Calculated properties

As measured, Sr3As4 (Fdd2) has a volume of 28.30 Å³/atom (diffraction). We ran r2SCAN+rVV10 on Sr3As4 in Fdd2 and found that its volume is 28.3 A^3/atom.